Computed values

Calculations on NiLuGe3 [#65] with PBE yield a calculated E_g sampled on the k-grid (possibly larger than the full-zone gap, set to 0 when less than 0.1 eV) of 0.00 eV.
With PBE+D3(BJ), we obtain for Cl (chlorine) [#69] (under 2 GPa pressure) a crystal density of 2.659 g cm⁻³, an average nearest-neighbor distance of 2.571 Å and a mean Cl-site bond distance (CN = 5) of 2.758 Å. In the lab, Cl2 (solid, Cmce) at ambient pressure shows a density of 2.03 g/cm³ (solid state).
With PBE0, we obtain for BaSb2O6 [P-31m] (+1.2% biaxial strain in the (0001) plane) a calculated bandgap energy of 4.96 eV.
With PBEsol, we obtain for InYP2 [#123] a calculated bandgap energy of 0.00 eV.
Calculations on TlCl (thallium(I) chloride) [#221] with PBEsol yield a conduction-band effective mass of 0.21 mₑ. Experimentally, TlCl (Pm-3m) has an electron mass of 0.56 m_e (CsCl structure, polaron mass, R point).
With LDA (VWN), we obtain for a 2D form of AlSb (aluminum antimonide) a calculated bandgap energy of 0.00 eV.
With PBE, we obtain for rocksalt rubidium fluoride an average volume per atom of 23.7 A^3/atom. In experiments on it, the volume is 22.43 Å³/atom (diffraction).
With r2SCAN+rVV10+SOC, we obtain for Mo3Hf3C2N4 [#164] a calculated bandgap energy of 0.00 eV.
With PET-OMat-S (machine-learned potential), we obtain for HfSiC2 [#186] (remark: without LO-TO splitting) an ω_max(Γ) of 824 1/cm.
With r²SCAN, we obtain for ordered Mg0.25Cd0.5Zn0.25Se [#160] a formation energy per atom of -0.94 eV/atom.
Calculations on Cd2Zr [#139] (+1.5% equibiaxial strain in (001)) with PET-OMAD-S (machine-learned potential) yield a lowest Γ-point phonon frequency excluding acoustic modes (imaginary reported as negative) of 101.8 1/cm.
Calculations on WTiMo2Te8 [P3m1] with LDA yield an average volume per atom of 24.6 A^3/atom.
Calculations on ordered Hg0.2Zn0.8S [#160] with PBE0 yield a calculated bandgap energy of 2.52 eV.
Calculations on BaNaF3 [#221] with PBEsol yield an average volume per atom of 14.9 A^3/atom.
With r²SCAN, we obtain for RhLaGe3 [#107] an average volume per atom of 19.8 A^3/atom.
Calculations on In2Zr3Ca3N2 [#115] with PET-MAD-S 1.6 (machine-learned potential) yield an average volume per atom of 20.3 A^3/atom.
With PBE, we obtain for Al2Ga2NP3 [#42] a ΔE relative to the C2 configuration of 0.130 meV per atom.
With HSE06@PBE, we obtain for a 2D form of SbI3 (antimony triiodide) (biaxially strained in plane by -0.8%) a calculated minimum vertical band gap of 2.998 eV.
Calculations on tetragonal calcium tungstate (-1% equibiaxial strain in (001)) with MACE-MPA-0 (machine-learned potential) yield an average volume per atom of 13.5 A^3/atom. Experiment gives unstrained CaWO4 (I41/a) a volume of 13.04 Å³/atom (298 K, diffraction).
With PBEsol, we obtain for Co4MoNb [#216] an average volume per atom of 11.9 A^3/atom.
Calculations on FeMnIn2O6 [#187] (+1.5% equibiaxial strain in (0001)) with PET-OMat-S (machine-learned potential) yield an E_strain of 4.660 meV per atom and a direction-averaged in-plane stress σ_ip (positive for tension) of 3.942 GPa.
With HSE06, we obtain for InI (indium(I) iodide) [#63] a calculated minimum vertical band gap of 1.446 eV.
Calculations on Al2GaAsSb2 [#44] with LDA yield an incompressibility of 61 GPa.
With PBEsol, we obtain for half-Heusler PtTiGe [#216] a formation energy per atom of -0.89 eV/atom.